Computed values

Task: estimate the PBE result for the (11-20) delafossite CoO2Pt surface (8.6 Å thin film).
Answer: theoretical band gap 0.0 eV
As measured, bulk CoO2Pt (delafossite 3R, R-3m) has a band gap of 0 eV (metallic, no gap).

Q: What does PBEsol give for CdHgS2 (P3m1)?
A: The lattice constant a is 4.146 Å, the lattice constant c is 6.746 Å, the density is 6.235 g/cm³, the mean distance to the nearest neighbour is 2.530 Å and the shortest distance between two atoms is 2.523 Å.

Task: estimate the PET-MAD-S 1.6 (machine-learned potential) result for the (010) surface of IrPtGe2 (Pmn21) (11.0 Å film).
Answer: surface energy 1.9 J/m²

Task: estimate the PBE result for a N_i^0 center in wurtzite gallium mononitride (supercell of 36 atoms).
Answer: theoretical widest gap near the Fermi level 0.780 eV and theoretical gap between filled and empty levels 0.000 eV
In experiments on undoped GaN (wurtzite, P63mc), the band gap is 3.4 eV (at Γ).